W$_2$Re$_2$AlSi$_7$ [Imm2] by r²SCAN => average volume per atom 13.3 A^3/atom
V$_2$O$_5$ [P4mm] by HSE06 => ΔH$_f$ -2.34 eV/atom [lab value: V2O5 (Pmmn): formation enthalpy -2.295 eV/atom (298 K, Kubaschewski thermochemical tables)]
Nd$_6$Mg$_3$O$_2$N$_2$Se$_6$F$_2$ ($\bar{2}$13) [P$\bar{1}$] by r²SCAN => surface energy γ 0.76 J/m^2
Mg$_2$ZnTe$_3$ [Cc], point defect Sb$_{Te}$ by the study of a defect (r2SCAN+rVV10, against HSE06's band edges, with one trapped carrier's self-interaction removed) => mid-gap defect formation energy in the most favourable chemical-potential limit 0.64 eV